DFT results

Formula & Space group & System & Theory & Volume [Å³ per atom] & lab value \\
\hline
rhombohedral ordered Sn₀.₅Ge₀.₅S₀.₅Se₀.₅ & R3m & ε_biax = +1.5% in the (0001) plane & MS0 & 24.2 & - \\
Zn5S3Te2 & C2 & +3% uniaxial strain along [010] & PBEsol & 22.5 & - \\
Zr2Ti2AsSb & I4mm & - & r²SCAN+SOC & 19.1 & - \\
NiAs-type niobium monosulfide & P6₃/mmc & ε_biax = +3% in the (10-10) plane & LDA & 15.6 & unstrained NbS (P63/mmc): volume 15.42 Å³/atom (diffraction) \\
tetragonal Ca₂PtH₄ & I4/mmm & - & BEEF-vdW & 12.8 & - \\
HfNbV4 & F-43m & - & HSE06 & 15.3 & - \\
hexagonal tungsten disilicide & - & - & PBEsol & 13.3 & WSi2 (I4/mmm): volume 13.48 Å³/atom (diffraction) \\
ScSO & Cmce & - & PBEsol & 13.7 & - \\
orthorhombic ScSeCl & Pmmn & - & SevenNet-l3i5+D3(BJ) (machine-learned potential) & 24.2 & - \\
tetragonal CsZn₄BiAs₂ & P4/mmm & [001] axis strained uniaxially by +2% & PBEsol & 24.7 & - \\
cubic NaSrAs & F-43m & - & PBEsol & 30.3 & NaSrAs (P-62m): volume 27.04 Å³/atom (diffraction) \\
Hf2RuCu & Fm-3m & - & TM & 16.6 & - \\
rhombohedral KAgF₂ & R-3m & - & PBEsol & 21.3 & - \\
monoclinic Ba₂SrZn₃O₆ & C2 & - & r²SCAN & 16.2 & - \\
rhombohedral ordered In₀.₂Al₀.₈P & R3m & at 1.5 GPa & PBEsol+D3 & 21.0 & - \\
monoclinic In₄AlGaN₆ & Pm & - & PBEsol & 13.8 & - \\
cubic ordered Cs₀.₅Rb₀.₅VN₂ & F-43m & [110] axis strained uniaxially by +2% & AM05 & 17.9 & - \\
tetragonal tungsten(VI) oxide & P-42₁m & ε_biax = +1.5% in the (001) plane & B3LYP & 14.3 & unstrained WO3 (P21/c): volume 13.22 Å³/atom (diffraction) \\
trigonal Ga₄N₂PAs & P3m1 & - & PBEsol & 16.0 & - \\
hexagonal MoPd₃ & P6₃/mmc & - & PBEsol & 14.6 & - \\
trigonal TiWS₃Se & P3m1 & - & r²SCAN+D3(BJ) & 19.1 & - \\
cubic VPt₂Al & Fm-3m & - & PBEsol & 14.5 & - \\
tetragonal Ti₃MoC₂N₂ & P4mm & - & optB86b-vdW & 9.8 & - \\
rhombohedral ordered Mg₀.₅Hg₀.₅Se₀.₇₅Te₀.₂₅ & R3m & ε_biax = -2% in the (11-20) plane & r²SCAN & 29.0 & - \\
tetragonal InAl₂As₃ & I-4m2 & - & r²SCAN & 24.6 & - \\
CuAg2SbTe4 & Cmmm & - & HSE06 & 25.0 & - \\
monoclinic La₂YFe₃Si₆ & C2/m & - & r²SCAN+SOC & 17.5 & - \\
AuF2 & Cmce & -1% uniaxial strain along [001] & vdW-DF2 & 15.9 & - \\
orthorhombic ordered Sn₀.₂₅Si₀.₇₅ & Pmmn & ε_biax = -2.25% in the (010) plane & B1WC & 22.2 & - \\
cubic ZrCdZn₂ & F-43m & - & LDA & 16.7 & - \\
tetragonal Ti₂PdSb₃ & P-4m2 & - & LDA & 19.3 & - \\
BaZn2O3 & Immm & - & LDA & 12.7 & - \\